When γ-LiFeO2 is calculated with r2SCAN+U, the volume is 8.9 Å³ per atom.

When LaPd2VO6 (space group P-1) is calculated with r2SCAN meta-GGA, the volume is 14.5 Å³ per atom.

When CoAl2Se4 (space group Pna21) is calculated with r2SCAN+rVV10, the volume is 23.7 Å³ per atom.

When K8Sr8Zr3Ti5Ru8O48 (space group R3m) is calculated with r2SCAN meta-GGA, the volume is 12.3 Å³ per atom.

We ran r2SCAN meta-GGA on Cd2Sc2O5 (space group Cmcm) and found that its volume is 12.2 Å³ per atom.

We ran r2SCAN meta-GGA on HfTa2W4 (space group P63/mmc) and found that its volume is 17.9 Å³ per atom.

When CuTaO3 (space group R-3c) is calculated with r2SCAN+U, the volume is 11.1 Å³ per atom.

We ran r2SCAN meta-GGA on Bi3TcO7 (space group P21) and found that its volume is 14.4 Å³ per atom.

When Ni3GeS5 (space group P-3m1) is calculated with r2SCAN+rVV10, the volume is 16.3 Å³ per atom.

When TiMn2Rh (space group P4/nmm) is calculated with r2SCAN meta-GGA, the volume is 14.7 Å³ per atom.

We ran r2SCAN meta-GGA on Ba2CuCoN2 (space group Pbcm) and found that its volume is 20.1 Å³ per atom.

We ran r2SCAN meta-GGA on Fe2Rh (space group I4/mmm) and found that its volume is 12.8 Å³ per atom.

When La3AuO6 (space group P21/c) is calculated with r2SCAN meta-GGA, the volume is 16.8 Å³ per atom.

We ran r2SCAN meta-GGA on MgNiTi4N6 (space group C2/m) and found that its volume is 10.2 Å³ per atom.

We ran r2SCAN meta-GGA on Fe8CoP (space group P63/mmc) and found that its volume is 11.6 Å³ per atom.

We ran r2SCAN meta-GGA on Nb4Mn8Sn3Ge (space group Pm-3m) and found that its volume is 16.1 Å³ per atom.

When RuNF2 (space group C2/c) is calculated with r2SCAN+rVV10, the volume is 12.1 Å³ per atom.

When Gd2SnO4 (space group Immm) is calculated with r2SCAN+rVV10, the volume is 14.3 Å³ per atom.

We ran r2SCAN meta-GGA on AgZrNS (space group Pmn21) and found that its volume is 17.5 Å³ per atom.

We ran r2SCAN+U on Lu2MnVO6 (space group P21/c) and found that its volume is 11.1 Å³ per atom.

When In (space group I4/mmm) is calculated with r2SCAN meta-GGA, the volume is 26.3 Å³ per atom. Experiment gives it a volume of 25.49 Å³/atom (diffraction).

When Cu2In (space group Fd-3m) is calculated with r2SCAN meta-GGA, the volume is 14.6 Å³ per atom.

We ran r2SCAN meta-GGA on La3Pt2Au4 (space group P-62m) and found that its volume is 23.1 Å³ per atom.

When Al2HfTe5 (space group Cmcm) is calculated with r2SCAN+rVV10, the volume is 34.4 Å³ per atom.

We ran r2SCAN+rVV10 on YBiIrO5 (space group P4/nmm) and found that its volume is 14.4 Å³ per atom.

When Ir2OS3 (space group R3m) is calculated with r2SCAN+rVV10, the volume is 15.8 Å³ per atom.

When Sr2CoSe4 (space group P21/c) is calculated with r2SCAN meta-GGA, the volume is 25.9 Å³ per atom.

We ran r2SCAN+rVV10 on InSnSb (space group P3m1) and found that its volume is 28.8 Å³ per atom.

We ran r2SCAN meta-GGA on YGe3N3 (space group P1) and found that its volume is 15.8 Å³ per atom.

We ran r2SCAN meta-GGA on CuGeC (space group P3) and found that its volume is 14.8 Å³ per atom.

When Fe2GaVO6 (space group P21/m) is calculated with r2SCAN+U, the volume is 11.0 Å³ per atom.

We ran r2SCAN+rVV10 on Sn3As2 (space group R-3m) (no spin) and found that its volume is 25.9 Å³ per atom.